DFT results

r2SCAN run on tetragonal Ca1 Cs1 P1 (P4/nmm), -1% biaxial strain in the (001) plane finished: out-of-plane strain normal to (001) = 0.870 %
r²SCAN+D3(BJ)-ATM+SOC run on palmierite-type barium orthovanadate, -1.5% uniaxial strain along [1-100] finished: theoretical smallest valence-to-conduction band gap at the same k-point = 4.371 eV; vs measured: unstrained Ba3V2O8 (rhombohedral, R-3m): optical gap = 4.0 eV (fundamental absorption boundary, optical absorption)
optB88-vdW run on NaCl-type thallous iodide, on the lattice of TlAt (remark: without LO-TO splitting) finished: highest-frequency Γ mode without LO–TO splitting = 45 cm⁻¹; vs measured: unstrained TlI (CsCl type, Pm-3m): zone-centre TO phonon = 53 cm⁻¹ (infrared absorption)
r2SCAN run on tetragonal Ba2 Cl2 F1 H1 (P4̄m2), on the lattice of Sr2HFCl2 finished: nearest-neighbor distance averaged over all atoms = 2.700 Å, ⟨d⟩ from the Ba site to its 4 NNs = 2.527 Å
r²SCAN+D3(BJ)-ATM run on rhombohedral Hg1 Pt4 (R3̄m) finished: atomic volume = 16.1 Å³/atom
TASK run on NSe2O (P-1) finished: electron effective mass = 1.80 mₑ
LDA run on tetragonal Ag1 F1 Pb1 Se1 (P4/nmm) finished: theoretical smallest valence-to-conduction band gap at the same k-point = 1.388 eV
r2SCAN run on rhombohedral ordered AlAs₀.₄Sb₀.₆ (R3̄m), -1% biaxial strain in the (11-20) plane finished: atomic volume = 21.1 Å³/atom
PBEsol run on orthorhombic Al5 Si1 (Cmmm) finished: electron-phonon coupling constant λ = 0.662, 300 K electron mean free path = 11.87 nm
PET-OMat-S (machine-learned potential) run on InPS4 (I-4), +1.5% uniaxial strain along [001] finished: atomic volume = 26.3 Å³/atom; vs measured: unstrained InPS4 (I-4): volume = 23.87 Å³/atom (diffraction)
PET-OMat-S (machine-learned potential) run on rhombohedral thallium bismuth diselenide (TlBiSe₂) (R3m) (remark: without LO-TO splitting) finished: highest-frequency Γ mode without LO–TO splitting = 139 cm⁻¹
HSE06 run on KCO3 (R-3c) finished: modulus of rigidity (Hill average) = 5.13 GPa, Young's modulus E in the Hill approximation = 13.94 GPa, C11 = 28.15 GPa, C12 = 13.01 GPa, C13 = 13.59 GPa, C33 = 17.52 GPa